Benchmark for Tm2Ni12P7 (P-6)

Lattice constant c. Calculations give 3.663 Å with GGA-PBE. In the lab it is 3.664 Å (single crystal, single-crystal X-ray diffraction).

Lattice constant a. Calculations give 9.006 Å with GGA-PBE. Measurements give 9.058 Å (single crystal, single-crystal X-ray diffraction).